Calculated properties

Formula  Space group  System  measured  Method  Remark  Result
monoclinic InGaO3  C2/m  (100) surface, 6.4 Å film  -  PBEsol  -  EA 4.82 eV
zinc-blende BP(110) slab  -  slab thickness = 16.1 Å  BP (F-43m): smallest direct gap 4.25 eV (film, photo- and electroreflectance)  r²SCAN+rVV10  -  calculated minimum direct band gap 1.725 eV
TaWSe4  P-3m1  Cl substituting for Se (site 4 of 4), 1 in 24  -  rev-vdW-DF2  -  energy of substitution -0.97 eV
monoclinic Bi<sub>2</sub>Sb<sub>2</sub>Se<sub>3</sub>Te<sub>3</sub>  Cm  2D sheet, thickness of 2 layers  -  HSE06@PBE  doubtful  ionization energy 5.53 eV
orthorhombic LaSbO<sub>4</sub>(001) slab  Pbcn  slab thickness = 7.7 Å  -  PBEsol  -  EA 4.10 eV
anatase TiO<sub>2</sub>(110) slab  -  slab thickness = 8.0 Å  bulk TiO2 (anatase, I41/amd): band gap 3.2 eV  HSE06  -  calculated band gap 4.14 eV
triclinic Sn<sub>2</sub>Ba<sub>2</sub>NaK<sub>3</sub>O<sub>8</sub>  P1  -  -  LAK  doubtful: it includes the strain energy of another functional's geometry  energy of mixing ΔE<sub>mix</sub> (reference states: K<sub>2</sub>BaSnO<sub>4</sub> and Na<sub>2</sub>BaSnO<sub>4</sub>, both in space group C2/m) 10.44 meV per atom
monoclinic Ca<sub>5</sub>Sr(100) slab  C2/m  slab thickness = 6.5 Å  -  PET-OMat-S (machine-learned potential)  -  γ<sub>surf</sub> 0.35 J/m²
tetragonal In<sub>2</sub>TeSe  P4/mmm  -  -  PBE  -  theoretical density 6.325 g/cm^3; mean nearest-neighbor separation 3.055 angstrom; avg. distance from Te to its 6 NNs 3.059 angstrom; avg. distance from Se to its 6 NNs 3.059 angstrom
orthorhombic MoWGeSi<sub>3</sub>(010) slab  Amm2  slab thickness = 9.2 Å  -  r2SCAN  -  γ<sub>surf</sub> 2.21 J/m²
tetragonal ThSb<sub>2</sub>(100) slab  P4/nmm  slab thickness = 6.5 Å  -  r²SCAN+rVV10  doubtful: it includes the strain energy of another functional's geometry  γ<sub>surf</sub> 1.27 J/m²
WMo3SeSTe6  Pm  -  -  GW (G₀W₀@PBE)  -  calculated band gap 0.89 eV